Compound, Space group, Case, measured, Functional, Mean atomic volume [A^3/atom]
lithium mercury bismuth fluoride LiHgBiF₆, P3, -, -, DFT-r2SCAN, 12
Mg₂Cd₄SeTe₅, P3m1, -, -, DFT-HSE06, 34
Ba2HfS4, I4/mmm, -, -, DFT-HSE06, 27
c-BP, -, -1.6% axial strain in the [001] direction, unstrained BP (F-43m): volume = 11.68 Å³/atom (diffraction), DFT-PBEsol, 11
tin antimonide Sn₃Sb₂, P-3m1, -, -, SCAN, 30
IrGe2, I4/mcm, -, -, PET-OMat-S (machine-learned potential), 16
Ta₂V₃C₂N₃, P-6m2, -, -, DFT-HSE06, 10
niobium selenide NbSe, P6₃/mmc, -, -, PET-MAD-S 1.6 (machine-learned potential), 18
Bi₄SOSe₂Cl₄, Cm, +3% axial strain in the [001] direction, -, r2SCAN+D3(BJ), 27
defect chalcopyrite MnGa₂Se₄, -, -, volume = 24.76 Å³/atom (diffraction), PET-OMat-S (machine-learned potential), 26
rubidium gallium hydride RbGaH₄, F-43m, under biaxial strain of +1% in the (111) plane, -, DFT-r2SCAN, 18
tin antimonide SnSb₃, Pmm2, -, -, DFT-PBEsol, 28
IrAsTe, Pmn2₁, under biaxial strain of -1% in the (100) plane, -, optB86b-vdW, 21
scandium indium zinc selenide ScInZnSe₃, Cmcm, -, -, DFT-HSE06, 25
Eu2FeH6, Fm-3m, +0.5% biaxial strain in the (001) plane, -, LC-ωPBE, 11
BeZnCd₂SeTe₃, Amm2, -, -, MS-B86bl, 29